First-principles data

[HSE06+D3(BJ)] γ-GaSe [R3m]: calculated direct gap Eg,dir = 1.854 eV; vs measured: band gap 2.0 eV
[DFT-PBEsol] Nb₆InBi [Pm3̄]: DOS within ~0.2 eV of EF = 1.326 states/eV per atom
[DFT-HSE06] Ca3AlN3 [P4/mmm], +1% uniaxial strain along [001] (remark: without LO-TO splitting): maximum zone-center phonon frequency (no LO-TO splitting) = 1001 cm-1
[DFT-r2SCAN] InGa₂AlO₆ [R3̄]: directionally averaged hole effective mass (harmonic mean) = 1.881 m0